Crystal, Space group, System, Method, Remark, Highest optical phonon frequency at Γ [cm-1], experimental value
Ti-Rh-Pt-Al compound TiRhPtAl, #119, on the lattice of TiCoPtAl, HSE, without LO-TO splitting, 375, -
titanium molybdenum germanide TiMoGe, #25, -, SevenNet-0 (machine-learned potential), without LO-TO splitting, 282, -
Na3NbS2Se2, #42, -, GGA-PBEsol, without LO-TO splitting, 426, -
indium phosphide InP, #194, at 2 GPa, HSE, without LO-TO splitting, 277, "InP (zinc blende (B3), F-43m) at ambient pressure: highest zone-centre phonon = 306.9 cm⁻¹ (confocal micro-Raman)"
MgZn3S2Te2, #5, -1.6% uniaxial strain along [100], HSE, without LO-TO splitting, 345, -
LaLuV2O8, I-4m2, -, r²SCAN, without LO-TO splitting, 915, -
calcium tin oxide Ca2SnO4, #55, at 3 GPa, GGA-PBEsol, without LO-TO splitting, 612, -
Ti2SiSn, #119, on the lattice of Ti2AlSn, GGA-PBEsol, without LO-TO splitting, 278, -
hafnium titanium selenide Hf2TiSe6, #148, -, HSE06+D3(BJ), without LO-TO splitting, 274, -
Cd4PbS4Se, #160, on the lattice of Cd4HgS4Se, r²SCAN, without LO-TO splitting, 323, -
VNb3, P4/mmm, -, MACE-MPA-0 (machine-learned potential), without LO-TO splitting, 226, -
V-Fe compound V2Fe, #164, at 2.5 GPa, GGA-PBEsol, without LO-TO splitting, 322, -
GaIn4P2As3, #44, +2% biaxial strain in the (001) plane, SevenNet-l3i5+D3(BJ) (machine-learned potential), without LO-TO splitting, 328, -
Mo2GaC MAX phase, -, -1% uniaxial strain along [1-100], GGA-PBEsol, without LO-TO splitting, 646, -
NaVOCl4, #5, -, r²SCAN+D3(BJ), without LO-TO splitting, 935, -
Hg2Zn2Se3Te, Cm, on the lattice of Cd2Zn2Se3Te, PET-OMAD-S (machine-learned potential), without LO-TO splitting, 214, -
wurtzite InAs, P63mc, "+2% uniaxial strain along [11-20], other dimensions held", PET-MAD-S 1.6 (machine-learned potential), without LO-TO splitting, 204, "InAs (P63mc): highest zone-centre phonon = 217.2 cm⁻¹ (nanostructure, 78 K, Raman scattering)"
Y-Zn-Sn compound YZnSn2, #129, +1% biaxial strain in the (001) plane, HSE, without LO-TO splitting, 177, -
Ta-Ir-Co compound TaIrCo4, #216, -, PET-OMat-S (machine-learned potential), without LO-TO splitting, 362, -
sodium bismuth indium telluride Na2BiInTe4, #10, -, SevenNet-0 (machine-learned potential), without LO-TO splitting, 133, -
NbIr2Ga, I4/mmm, -, GGA-PBEsol, without LO-TO splitting, 230, -
PdAuCoSn2, P3m1, -, PET-OMat-S (machine-learned potential), without LO-TO splitting, 203, -
indium aluminum sulfide InAlS2, #12, -, PET-OMAD-S (machine-learned potential), without LO-TO splitting, 513, -
Rb4HCl3, Cmmm, -, LDA, without LO-TO splitting, 499, -
Al5AsSb4, R3m, at 6 GPa, r²SCAN, without LO-TO splitting, 393, -
Sr-Ca-Ga compound SrCaGa, #129, -, r²SCAN, without LO-TO splitting, 211, -
CV2, #164, -1.2% uniaxial strain along [11-20], r²SCAN, without LO-TO splitting, 699, -
K3RbGe2As4, #8, -, GGA-PBEsol, without LO-TO splitting, 269, -
TaNb3PN3, #8, -, r²SCAN, without LO-TO splitting, 544, -
SrCuAgGeS3Se, #1, at 4 GPa, HSE, without LO-TO splitting, 424, -
strontium calcium chloride SrCaCl2, #166, -, HSE, without LO-TO splitting, 192, -
cesium beryllium phosphide CsBe4P3, #123, "+2% uniaxial strain along [100], other dimensions held", r²SCAN, without LO-TO splitting, 607, -